Simulation summary

crystal & space group & system & measured & theory & remark & result \\
\hline
tetragonal RbBe4As3 & P4/mmm & - & - & PBEsol & - & energy of formation -0.3 eV per atom \\
rhombohedral Y2InN & R-3m & - & - & AM05 & - & density of states within about 0.2 eV of the Fermi level 0.595 states/eV per atom; mean Fermi velocity 4.097 10⁵ m/s \\
rhombohedral Ga5N2P3 & R3m & - & - & r2SCAN & without LO-TO splitting & top optical phonon 637 cm⁻¹ \\
tetragonal SrCoCu2O4 & P4/mmm & - & - & HSE06 & doubtful: the cells may be in different spin or electronic states, so their differences needn't come from the stated change & net moment 0.3 μB per atom \\
orthorhombic InPO4 & Cmmm & - & - & HSE06 & - & computed smallest direct gap 3.126 eV \\
monoclinic K2GaInO4 & P2/m & - & - & DD-RSH-CAM+SOC & - & computed band gap 5.6 eV \\
monoclinic HfZrGe2O8 & Cm & external pressure of 20 GPa & - & vdW-DF3-opt1 & - & computed band gap 4.1 eV \\
monoclinic Cs2Cd2SSe2 & C2/m & +2% biaxial strain parallel to (100) & - & PBEsol & - & lowest optical phonon at the zone centre (negative if imaginary) 24.70 cm⁻¹ \\
tetragonal WRu2Ni & P4/mmm & uniaxially strained by -1% along [001] & - & r2SCAN+rVV10 & - & density of states within about 0.2 eV of the Fermi level 0.507 states/eV per atom; mean Fermi velocity 5.130 10⁵ m/s; energy relative to the unstrained cell 0.952 meV/atom; uniaxial stress, positive in tension -2.452 GPa \\
orthorhombic Sr2PtAuZn2Si4 & C222 & - & - & PET-OMat-S (machine-learned potential) & - & shear modulus (Hill average) 43.43 GPa; Young's modulus (Hill average) 110.4 GPa; highest zone-centre vibration of the computed cell 368.7 cm⁻¹; energy of mixing from SrAuZnSi2 and SrPtZnSi2 in the I-4m2 structure -3.810 meV/atom; Poisson's ratio (Hill average) 0.272; longitudinal speed of sound in a polycrystal 4.438 km/s \\
rhombohedral GaAl2B2N5 & R3m & - & - & v2-sregTM & - & mean electron mass 0.42 electron masses \\
cubic Tl2PtF6 & Fm-3m & - & - & HSE06 & - & volume 19 Å³ per atom \\
Zr2Co2Ag & Immm & - & - & optB88-vdW+SOC & - & computed band gap 0.0 eV \\
cubic IrPdCuAl & F-43m & - & - & HISS & - & density of states within about 0.2 eV of the Fermi level 0.258 states/eV per atom; mean Fermi velocity 7.952 10⁵ m/s \\
tetragonal Al6P5As & P-4m2 & uniaxially strained by +1.6% along [001] & - & HSE06 & - & computed band gap 2.1 eV \\
L12 Pt3Sn & - & - & formation enthalpy = -200 kJ/mol (give or take 0.022, at 298 K, by direct calorimetry) & BEEF-vdW & - & energy of formation -0.4 eV per atom \\
orthorhombic Cs2P2SO5 & Imm2 & -2% biaxial strain parallel to (001) & - & PBEsol & - & computed smallest direct gap 4.091 eV \\
rhombohedral AlBN2 & R3m & external pressure of 5 GPa & - & LDA & - & computed smallest direct gap 3.778 eV \\
W & Im-3m & +2.25% uniaxial strain along [110] & W (Im-3m): product of resistivity and mean free path = 10.1 10⁻¹⁶ Ω m² (film, by Fuchs' model, Fuchs-Sondheimer fit of resistivity against thickness); unstrained W (Im-3m): plasma energy = 7 eV (infrared surface-wave interferometry) & WC & - & density of states within about 0.2 eV of the Fermi level 0.475 states/eV per atom; mean Fermi velocity 8.089 10⁵ m/s; Drude plasma energy (mean over directions) 7.680 eV; resistivity times mean free path, ρλ (mean over directions) 8.037 10⁻¹⁶ Ω m²; uniaxial stress, positive in tension 8.112 GPa \\
monoclinic ScSb2S4Br & C2/m & - & - & optB88-vdW & doubtful: it includes the strain energy of another functional's geometry & energy of formation -1.0 eV per atom \\
tetragonal TaCoGe & P4/nmm & - & - & AM05 & doubtful: it includes the strain energy of another functional's geometry & energy of formation -0.4 eV per atom \\
monoclinic InTaO4 & C2/m & - & - & PBEsol & - & static permittivity 15 \\
trigonal ZrNbAlC & P-3m1 & - & - & TPSS & - & density of states within about 0.2 eV of the Fermi level 0.339 states/eV per atom; energy relative to the P63mc structure 23.78 meV/atom \\
monoclinic Al2Te3 & Cc & external pressure of 2 GPa & - & r2SCAN+D3(BJ) & - & static permittivity 10 \\
cubic BaLa3Pd & Pm-3m & at the lattice parameters of BaSr3Pd & - & HSE06 & - & computed band gap 0.0 eV \\
monoclinic Cs2PbZn2Se4 & C2/m & - & - & r2SCAN & - & static permittivity 17 \\
hexagonal Li5Pd & P-62m & at the lattice parameters of Mg5Pd & - & PBEsol & - & computed band gap 0.0 eV \\
AgCu & P4/mmm & - & - & PBEsol & - & elastic constant C13 124.0 GPa; elastic constant C33 156.8 GPa; elastic constant C44 68.06 GPa; Poisson's ratio (Hill average) 0.358; longitudinal speed of sound in a polycrystal 4.410 km/s; transverse speed of sound in a polycrystal 2.073 km/s \\
fluorite CdF2 & Fm-3m & uniaxially strained by -1.5% along [111] & unstrained CdF2 (Fm-3m): refractive index = 1.53 (at 5500 nm) & G0W0+BSE & - & binding energy of the lowest direct exciton 0.703 eV; refractive index at 589 nm with excitons 1.627 \\
triclinic Zn3As2O8 & P-1 & - & - & MACE-MPA-0 (machine-learned potential) & - & bulk modulus 65 GPa \\
Zn4Te3O & P-43m & - & - & PBEsol+D3(BJ) & - & computed band gap 0.0 eV \\
monoclinic Sn2Pt2S7Te & Cm & - & - & HSE06 & - & lattice constant a 12.48 Å; lattice constant b 7.305 Å; lattice constant c 7.360 Å; density 5.858 g/cm³; mean distance to the nearest neighbour 2.434 Å; β of the conventional cell 124.1 ° \\